Calculated properties

Within DFT (PBEsol), MgZnSe2 (I-42d) is found to have a Hill-averaged shear modulus G_H of 20.08 GPa, a Young's modulus E in the Hill approximation of 53.79 GPa, a C11 of 72.81 GPa, a C12 of 47.28 GPa and a C13 of 48.00 GPa. La3AsS3 (P2_1/m) (uniaxial strain ∥ [001]: +0.8%) was studied in hybrid DFT (HSE06), where its distance from lanthanum to the furthest atom in its first coordination sphere equals 3.182 Å and its avg. transverse strain ε_T equals -0.214 %. Lu6In2N (Fm-3m) was studied in DFT (PBEsol), where its ρ equals 10.63 g/cc, its mean nearest-neighbor separation equals 2.518 Å, its length of lattice vector a equals 9.314 Å and its average first-shell bond length around the Lu site equals 2.296 Å. Cs2H4AsPO8 (C2) was studied in DFT (PBEsol) (remark: doubtful), where its hole conductivity effective mass (directional harmonic mean) equals 5.389 m0. Within r2SCAN+D3(BJ), C3H3N7O3 (P-1) is found to have an electron effective mass m* of 8.99 m0. Nb15Co (Cmmm) (uniaxial strain ∥ [010]: -0.8%) was studied in DFT (r2SCAN), where its V/N equals 17 Å³/atom. Within optB88-vdW, carbon dioxide (Cmce) is found to have a K_0 of 12 GPa. Experimentally, CO2 (I, Pa-3) has a bulk modulus of 6 GPa (high-pressure phase, zero-pressure value). TiZnMg2 (P4/mmm) was studied in WC, where its mean density of states in a window of roughly ±0.2 eV centred on E_F equals 0.867 states/eV per atom and its Fermi-surface average of v_F equals 3.161 10⁵ m/s. AgBGeS4 (I-4) was studied in WC, where its calculated electronic band gap equals 1.8 eV. Within SOGGA, C15 PuRh2 is found to have a mean density of states in a window of roughly ±0.2 eV centred on E_F of 2.405 states/eV per atom, a spin polarization around the Fermi energy of 80.04 % and a highest spin magnetic moment among all atomic sites of 4.952 μB. C4H9N5 (C2/c) (-1.5% biaxial strain in the (001) plane) was studied in DFT (LDA), where its calculated smallest valence-to-conduction band gap at the same k-point equals 5.035 eV. Al5B2P2As5 (R3m) (+3% biaxial strain parallel to (0001)) was studied in SCAN, where its hole conductivity effective mass (directional harmonic mean) equals 0.273 m0. La2CoGa8 (P4/mmm) (uniaxial strain ∥ [100]: +1%) was studied in DFT (r2SCAN), where its c lattice constant equals 11.46 Å, its ρ equals 6.819 g/cc, its mean nearest-neighbor separation equals 2.815 Å, its distance from lanthanum to the closest atom in its first coordination shell equals 3.083 Å, its distance from lanthanum to the furthest atom in its first coordination sphere equals 3.455 Å and its avg. transverse strain ε_T equals -0.186 %. BaSrHfS4 (Cmmm) was studied in DFT (LDA) (remark: doubtful), where its electron effective mass m* equals 0.24 m0. CaPb2 (R-3m) was studied in TM, where its V/N equals 33 Å³/atom. Within optB86b-vdW, Mg6Pt2Ag (P-3m1) is found to have a mean density of states in a window of roughly ±0.2 eV centred on E_F of 0.355 states/eV per atom. Within r2SCAN-L, HfFePtSi2 (I-4m2) is found to have a calculated electronic band gap of 0.0 eV. B2 cobalt monoaluminide (Pm-3m) was studied in DFT (PBEsol), where its V/N equals 11 Å³/atom. TiMn4Al (F-43m) (-4.5% (111) biaxial strain, out-of-plane dimension fixed) was studied in DFT (r2SCAN), where its mean density of states in a window of roughly ±0.2 eV centred on E_F equals 1.049 states/eV per atom, its strain energy per atom equals 91.23 meV atom⁻¹ and its mean in-plane normal stress in the tension-positive convention equals -29.68 GPa. gray arsenic (R-3m) (-1.2% biaxial strain parallel to (0001)) was studied in r2SCAN+D3(BJ), where its V/N equals 22 Å³/atom. As measured, unstrained As (R-3m) has a volume of 21.52 Å³/atom (299 K, diffraction). Zn2SSe (Cm) (uniaxial strain ∥ [100]: +0.5%) was studied in Stillinger-Weber (force field), where its V/N equals 21 Å³/atom. Within DFT (LDA), Lu3PBi2 (P-3m1) is found to have a mean density of states in a window of roughly ±0.2 eV centred on E_F of 0.228 states/eV per atom. Within hybrid DFT (HSE06), VW3O8 (Immm) (uniaxial strain ∥ [001]: -1.2%) is found to have a highest spin magnetic moment among all atomic sites of 1.819 μB. Within BEEF-vdW, WCu8 (I4/mmm) is found to have a mean density of states in a window of roughly ±0.2 eV centred on E_F of 0.486 states/eV per atom. C4F12O5Sb2 (C2/c) was studied in HSE06+D3(BJ), where its calculated smallest valence-to-conduction band gap at the same k-point equals 6.357 eV. Within DFT (r2SCAN), Y3PdCd2 (P4/mmm) is found to have a mean density of states in a window of roughly ±0.2 eV centred on E_F of 0.685 states/eV per atom. Within v2-sregTM, Cr3CP (Cmcm) (spins ferromagnetic) is found to have a mean density of states in a window of roughly ±0.4 eV centred on E_F of 0.868 states/eV per atom, a spin polarization around the Fermi energy of 7.52 % and a highest spin magnetic moment among all atomic sites of 0.946 μB. C3H5NSe2 (P-1) was studied in r2SCAN+D3(BJ), where its ΔH_f equals 0.0 eV/atom. BeSn2ZnTe4 (C2/m) (-1% biaxial strain parallel to (001)) was studied in DFT (PBEsol), where its distance from beryllium to the furthest atom in its first coordination sphere equals 2.723 Å and its strain component in the direction normal to (001) equals 0.912 %. strontium metatantalate (P-31m) (+1.2% biaxial strain parallel to (10-10)) was studied in MS0, where its strain energy per atom equals 1.769 meV atom⁻¹ and its mean in-plane normal stress in the tension-positive convention equals 1.862 GPa. Within PBEsol+DMFT, CaFeIrGe2 (I-4m2) is found to have a calculated electronic band gap of 0.0 eV. Within rev-vdW-DF2, MoSn2Se3Te3 (P3m1) is found to have a V/N of 27 Å³/atom.